Computed values

| Formula | Symmetry | System | Method | Remark | Result | experiment |
|---|---|---|---|---|---|---|
| orthorhombic TiNb$_{2}$Ge$_{6}$ | C222, No. 21 | - | HSE06 | - | density of states within about 0.4 eV of the Fermi energy 0.260 states/eV per atom | - |
| Hf2TaAu | P4/mmm | (110) surface, 11.8 Å film | WC | doubtful: it includes the strain energy of another functional's geometry | surface formation energy 2.04 J m⁻² | - |
| cubic Y$_{4}$RhAl | F$\bar{4}$3m, No. 216 | - | PET-OMAD-S (machine-learned potential) | - | B$_{0}$ 62 GPa | - |
| monoclinic SnSi$_{7}$C$_{2}$Ge$_{6}$ | Cm, No. 8 | P$_{\mathrm{C}}$ (4-fold site), 1 in 6 | HSE06 | - | substitutional energy -1.38 eV | - |
| LaRhPdGa2 | P4/nmm | - | PET-OMat-S (machine-learned potential) | - | formation energy per atom -0.83 eV per atom | - |
| triclinic CaAsP$_{2}$ | P$\bar{1}$, No. 2 | neutral V$_{\mathrm{Ca}}$, 32-atom cell, from the pure elements | HSE06 | doubtful: it includes the strain energy of another functional's geometry | ΔE$_{f}$ 4.15 eV | - |
| orthorhombic Mg$_{5}$La$_{6}$Ag | Cmmm, No. 65 | - | PET-OMAD-S (machine-learned potential) | doubtful: it relaxed to a cell whose proportions differ from the given one's by over 8% | mean atomic volume 29.2 Å^3/atom | - |
| tetragonal Pb$_{3}$SnSe$_{4}$ | I4/mmm, No. 139 | (100) surface plane, 15.2 Å film | r2SCAN+rVV10 | doubtful | surface formation energy 0.31 J m⁻² | - |
| AlVO4 | C2/m | (001) surface, 6.0 Å film | HSE06 | - | theoretical E$_{gap}$ 3.94 eV | - |
| ZnSnPSb | Cc | S substituting for P, 1 in 8 | r²SCAN | - | lattice constant a 8.470 Å; unit-cell edge length b 8.503 Å; c-axis lattice parameter 7.351 Å; ⟨d$_{NN}$⟩ (dopant site, 4-fold coordination) 2.550 Å; atomic volume change ΔΩ/Ω$_{0}$ 0.915 % | - |
| rhombohedral La$_{2}$ZnVO$_{6}$ | R$\bar{3}$, No. 148 | (11$\bar{2}$0) surface plane, 5.6 Å film | r2SCAN+D3(BJ) | - | net spin moment 0.10 μ_B/atom | - |
| cubic Co$_{2}$FeAl | Fm$\bar{3}$m, No. 225 | - | r²SCAN | - | density of states within about 0.4 eV of the Fermi energy 0.330 states/eV per atom; spin polarization around the Fermi energy 8.92 %; highest spin magnetic moment among all atomic sites 2.887 Bohr magnetons | CoFe0.5Al0.5 (Pm-3m): ordered moment = 2.68 μB (film, 10 nm, for Fe, 300 K, XMCD sum rules) |
| CmAs | Fm-3m | (001) surface, 11.6 Å film | r²SCAN | - | density of states within about 0.2 eV of the Fermi energy 0.077 states/eV per atom; spin polarization around the Fermi energy 90.13 %; highest spin magnetic moment among all atomic sites 6.595 Bohr magnetons | - |
| BaAl2S4 | I422 | (100) surface, 3.8 Å film | r²SCAN | - | valence band maximum below the vacuum level 6.07 eV | - |
| tetragonal MnFeS$_{2}$ | P$\bar{4}$m2, No. 115 | - | LDA | - | net spin moment 0.28 μ_B/atom | - |
| Sr₂ScRuO₆ | R3̄, #148 | - | GGA-PBEsol | not the ground state; doubtful: the moment doesn't fit the electron count, so bands are partly filled on this k-mesh | density of states within about 0.4 eV of the Fermi energy 0.260 states/eV per atom; spin polarization around the Fermi energy 33.66 %; highest spin magnetic moment among all atomic sites 1.528 Bohr magnetons | Sr2ScRuO6 (P21/c): ordered moment = 1.97 μB (for Ru, 3 K, neutron powder diffraction) |